Calculated properties

hexagonal tin(II) telluride (SnTe) (space group #194); LDA; energy relative to the rocksalt structure 193.0 meV/atom
YScAlN3 (space group P3m1), +2.4% uniaxial strain along [1-100], other dimensions held; rev-vdW-DF2; calculated band gap 0.36 eV
GeSi2 (space group I-4m2), -2% biaxial strain in the (001) plane; GFN1-xTB (tight binding); volume 22.3 Å³ per atom
wurtzite-stannite Cu2CdSiSe4; HSE; longest distance from Si to its first shell of neighbours 2.297 Å
tetragonal BeCdSi2As4 (space group #82), -2.25% uniaxial strain along [001]; GGA-PBEsol; volume 21.0 Å³ per atom
orthorhombic silver(I) iodide (AgI) (space group #67); optB88-vdW (remark: doubtful: it relaxed to a cell whose proportions differ from the given one's by over 8%; without LO-TO splitting); top optical phonon 196 cm⁻¹ [observed: AgI (P63mc): highest zone-centre phonon 112 cm⁻¹ (nanostructure, Raman scattering)]
rhombohedral Ag3TaSSe3 (space group #160), -2.25% biaxial strain in the (0001) plane, other dimensions held; rev-vdW-DF2; energy relative to the unstrained cell 4.344 meV/atom; mean in-plane stress, positive in tension -1.093 GPa
orthorhombic ordered Sn0.125Ge0.25Si0.625 (space group #25); HSE (remark: without LO-TO splitting); top optical phonon 476 cm⁻¹
tetragonal CdTaN2 (space group #123); GGA-PBEsol; elastic constant C13 179.0 GPa; elastic constant C33 409.3 GPa; elastic constant C44 87.75 GPa; Drude plasma energy (mean over directions) 5.562 eV; Drude plasma energy (in the basal plane) 6.019 eV; Drude plasma energy (along c) 4.511 eV
Hg4SSe2Te (space group Cmmm); GGA-PBEsol; density 10.03 g/cm³; mean distance to the nearest neighbour 2.805 Å; lattice constant a 8.136 Å; lattice constant b 11.42 Å; lattice constant c 3.992 Å; mean distance from the Hg site to its 6 nearest neighbours 2.853 Å
tetragonal Pb2AlNbO6 (space group #87); Hartree-Fock; volume 12.2 Å³ per atom
Rb4IrO4 (space group C2/m); SCAN+rVV10 (remark: doubtful: it includes the strain energy of another functional's geometry); energy of formation -1.39 eV per atom
rhombohedral MgRh5 (space group #155), +2.4% biaxial strain in the (0001) plane, other dimensions held; HSE12s; density of states within about 0.2 eV of the Fermi level 0.934 states/eV per atom; energy relative to the unstrained cell 22.54 meV/atom; mean in-plane stress, positive in tension 10.46 GPa
Ca2Mg2PAsI2 (space group P2/m); PET-MAD-S 1.6+D3(BJ) (machine-learned potential) (remark: doubtful: the cell and its end members may not have kept one structure); energy of mixing from Ca4PAsI2 and Mg4PAsI2 in the P2/m structure -5.751 meV/atom
hexagonal YPdP (space group #194); OFR2; volume 18.5 Å³ per atom
tetragonal Nb3Mo4Cu (space group #139); HSE; energy of formation 0.18 eV per atom
rhombohedral ordered Sn0.5Ge0.5 (space group #166), at 2 GPa; r²SCAN; change in volume -3.567 %
Au2In2Se3S (space group Pm); PET-MAD-S 1.6+D3(BJ) (machine-learned potential); shear modulus (Hill average) 13.01 GPa; Young's modulus (Hill average) 32.84 GPa; Poisson's ratio (Hill average) 0.262
monoclinic chromium tetrafluoride (CrF4) (space group #14); optB86b-vdW; net moment 0.40 μB per atom
rhombohedral Mg2Zn3S4Se (space group #160); LDA; volume 20.8 Å³ per atom
tetragonal ordered Ge0.25Si0.75 (space group #122), -1.5% uniaxial strain along [100]; LDA; energy relative to the unstrained cell 1.672 meV/atom; uniaxial stress, positive in tension -1.732 GPa
rhombohedral MgAl2SiO6 (space group #148); RPA@r2SCAN; energy of formation -3.11 eV per atom
hexagonal hafnium diboride, -1.5% uniaxial strain along [11-20]; r²SCAN; mean transverse strain 0.233 %
tetragonal Mg3Cu2In (space group #123), +0.75% biaxial strain in the (001) plane; r²SCAN (remark: doubtful: the k-mesh, or the interpolation on it, may be too coarse); lattice constant a 3.121 Å; lattice constant c 10.98 Å; longest distance from In to its first shell of neighbours 3.220 Å; strain normal to the (001) plane -0.750 %
Nb4GeC2Sb (space group P-6m2); WC; density of states within about 0.2 eV of the Fermi level 0.531 states/eV per atom
hexagonal Nb4B2SnGe (space group #187); LDA; volume 15.0 Å³ per atom
rhombohedral BeCd2ZnS4 (space group #160); PET-OMAD-S (machine-learned potential); lowest optical phonon at the zone centre (negative if imaginary) 34.84 cm⁻¹; mean lattice thermal conductivity at 300 K 4.523 W/(m K); lattice thermal conductivity across the c axis at 300 K 5.403 W/(m K); lattice thermal conductivity along the c axis at 300 K 2.765 W/(m K); mean lattice thermal conductivity at 300 K with a single isotope of each element 4.681 W/(m K)
cubic ordered Mg0.75Cd0.25Te (space group #215), -0.5% uniaxial strain along [111]; OFR2; energy relative to the unstrained cell 0.155 meV/atom; uniaxial stress, positive in tension -0.247 GPa
tetragonal TiTa2 (space group #139); HSE (remark: doubtful: it relaxed to a cell whose proportions differ from the given one's by over 8%); volume 17.9 Å³ per atom
MoWSe6 (space group P4/n); r²SCAN; mean electron mass 0.92 electron masses
Sr3Sc2O5S (space group P4/mmm), +2.25% biaxial strain in the (001) plane, other dimensions held; GGA-PBEsol; energy relative to the unstrained cell 13.42 meV/atom; mean in-plane stress, positive in tension 5.710 GPa
Y3SeS2 (space group P-3m1); GGA-PBEsol; density of states within about 0.2 eV of the Fermi level 0.469 states/eV per atom; shear modulus (Hill average) 43.95 GPa; Young's modulus (Hill average) 114.5 GPa; elastic constant C11 154.7 GPa; elastic constant C12 52.37 GPa; elastic constant C13 82.94 GPa